Q: What does r2SCAN give for the (101) surface of HfIn (P4/mmm)?
A: The surface energy σ is 1.3 J/m².

Task: estimate the BEEF-vdW against the same mixture relaxed again result for Ta₃NbC₄ (No. 65) (compare: mixture).
Answer: BEEF-vdW energy relative to the mixture of competing phases 7 meV per atom

Task: estimate the r2SCAN result for AgZnInTe₃ (No. 8).
Answer: phonon thermal conductivity κ_ph in the direction where it is highest, from the Boltzmann equation with r2SCAN at room temperature 2.84 W/(m K) and lattice thermal conductivity enhancement on isotopic purification at room temperature (r2SCAN) 0.61 %

Experimentally, LiNbO3 (R-3) has a volume of 11.26 Å³/atom (diffraction).
Q: What does HSE06 give for ilmenite-type LiNbO3 (R-3)?
A: The volume per atom is 11 Å^3/atom.